* RuNiPt2 (Fm-3m): PET-OMat-S (machine-learned potential) (remark: doubtful: the cell is unstable against strain in DFT) stiffness matrix element C11 124.5 GPa, stiffness matrix element C12 281.3 GPa, stiffness matrix element C44 106.7 GPa
* LaY2Sn (P4mm): PBEsol mass per unit volume 6.171 g/cm3, average nearest-neighbour interatomic distance 3.143 Å, unit-cell parameter a 4.194 Å, unit cell dimension c 6.660 Å, mean Sn-site bond distance (CN = 12) 3.475 Å
* LaSc2O4I (P4/mmm): LDA (remark: doubtful: the cell isn't fully relaxed) calculated band gap 1.44 eV
* YW2Si2C (P4/mmm): PBEsol+SOC density of states N(E) averaged over approximately EF ± 0.2 eV 0.415 states/eV per atom
* SrPtO3 (Cmcm): DD-RSH-CAM calculated direct gap Eg,dir 3.703 eV
* BaCuSn2Ge (I4mm): r2SCAN density of states N(E) averaged over approximately EF ± 0.4 eV 0.244 states/eV per atom, maximum zone-centre vibrational frequency of the computational cell 189.8 cm^-1, formation energy referenced to the I4mm phases of BaCuSn3 and BaCuGe3 9.316 meV atom⁻¹
* 1T-TaTe2 (P-3m1): SCAN+rVV10 atomic volume 27.0 A^3/atom; vs measured: TaTe2 (C2/m): volume = 26.32 Å³/atom (diffraction)
* Ti4Fe (I4/m): r2SCAN-L density of states N(E) averaged over approximately EF ± 0.2 eV 1.301 states/eV per atom